{"formula": "K3BS3", "sg": "P21/c, No. 14", "xc": "r2SCAN+rVV10", "V/N [Å³/atom]": 25.3, "experimental value": "volume 25.76 Å³/atom (diffraction)"}
{"formula": "GaAlSb2", "sg": "R3m", "case": "(11-26) surface", "xc": "r2SCAN", "E_surf [J/m^2]": 0.70}
{"formula": "Mg2CdZn2S5", "sg": "Cmc21, No. 36", "xc": "r2SCAN", "ΔH_f [eV/atom]": -1.21}
{"formula": "Sr7Al12MoO24Se2", "sg": "Cm, No. 8", "xc": "r2SCAN", "V/N [Å³/atom]": 17.4}
{"formula": "Ir7VN16", "sg": "P1, No. 1", "xc": "r2SCANh", "remark": "the magnetic order is undecided", "site magnetic moment (max.) [Bohr magnetons]": 0.95, "magnetization [T]": 0.00, "energy of the lowest non-ferromagnetic order relative to the ferromagnetic state [meV per magnetic atom]": -9}
{"formula": "Mg3AuGa3(11-4) slab", "sg": "C2/m, No. 12", "xc": "r2SCAN", "vacuum work function [eV]": 3.91}
{"formula": "Fe5Pd", "sg": "Cmmm, No. 65", "xc": "r2SCAN", "incompressibility [GPa]": 176}
{"formula": "rock-salt LaS(100) slab", "xc": "RPBE", "remark": "on (100), next to La", "activation barrier E_a for dissociating gaseous H2 on the surface, calculated with the RPBE functional [eV]": 1.323, "RPBE energy of the H2 dissociation transition state relative to the gas-phase molecule and clean surface [eV]": 1.32}
{"formula": "Ba3In2O6", "sg": "I4/mmm, No. 139", "case": "against: water", "xc": "DD-RSH-CAM", "calculated band gap energy E_g from DD-RSH-CAM [eV]": 3.15, "experimental value": "band gap 2.8 eV (tetragonal, powder)"}
{"formula": "Ta3S4", "sg": "P63/m, No. 176", "xc": "r2SCAN+rVV10", "elongation ratio of the Wulff shape": 1.21, "flatness of the equilibrium crystal habit": 1, "area fraction of the dominant facet family in the Wulff shape [%]": 45, "⟨γ⟩_Wulff [J/m^2]": 1.08, "5 nm particle formation energy [eV/atom]": -0.992, "sphericity Ψ of the equilibrium particle shape": 0.95}
{"formula": "Bi11In20SbSe48", "sg": "F222, No. 22", "case": "nonmagnetic calculation", "xc": "HSEsol", "ΔH_f [eV/atom]": -0.45}
{"formula": "LiNpO4", "sg": "P21/c, No. 14", "xc": "r2SCAN", "incompressibility [GPa]": 58}